First-principles data

At the PBEsol level, AlBP2 (R3m, No. 160) (at 3 GPa) shows a volume per atom of 15.4 Å³/atom. When NaNO3 (R-3c) at ambient pressure is measured, the volume is 12.48 Å³/atom (293 K, diffraction). At the LDA level, nitratine (NaNO3) (at 6 GPa) shows a volume per atom of 10.1 Å³/atom. According to PBE, RbGaCuN2 (P-4m2, No. 115) (+2% [001] uniaxial strain) has a volume per atom of 18.5 Å³/atom. Measurements on SnSe2 (P-3m1) at ambient pressure find a volume of 25.64 Å³/atom (diffraction). According to PBE+D3(BJ), 1T-SnSe2 (P-3m1) (at 4 GPa) has a volume per atom of 23.3 Å³/atom. According to MACE-MPA-0 (machine-learned potential), ordered Sn0.5Ge0.5Se2 (Cmmm, No. 65) (remark: doubtful: it relaxed to a cell whose proportions differ from the given one's by over 8%) has a volume per atom of 26.3 Å³/atom. According to PBE+D3(BJ), ordered ZnS0.5Se0.5 (Pmn2_1, No. 31) (biaxial ε∥ = -0.8%, (010) plane) has a volume per atom of 20.8 Å³/atom. At the GFN1-xTB (tight binding) level, ordered InP0.5As0.5 (R3m, No. 160) (biaxial ε∥ = +3%, (0001) plane) shows a volume per atom of 28.2 Å³/atom. According to LDA, BaPbTi2O6 (P4/mmm, No. 123) has a volume per atom of 12.1 Å³/atom. According to PBEsol, Sr4AuInN2 (Amm2, No. 38) (+2.4% [100] uniaxial strain) has a volume per atom of 24.4 Å³/atom. According to LDA, NiSbTe4 (P2/m, No. 10) has a volume per atom of 26.0 Å³/atom. In the lab, AgCl (Fm-3m) shows a volume of 21.33 Å³/atom (diffraction). According to LDA, rock salt AgCl has a volume per atom of 19.4 Å³/atom. At the SevenNet-l3i5+D3(BJ) (machine-learned potential) level, ScZnInO4 (R3m, No. 160) (-0.8% [11-20] uniaxial strain) shows a volume per atom of 12.8 Å³/atom.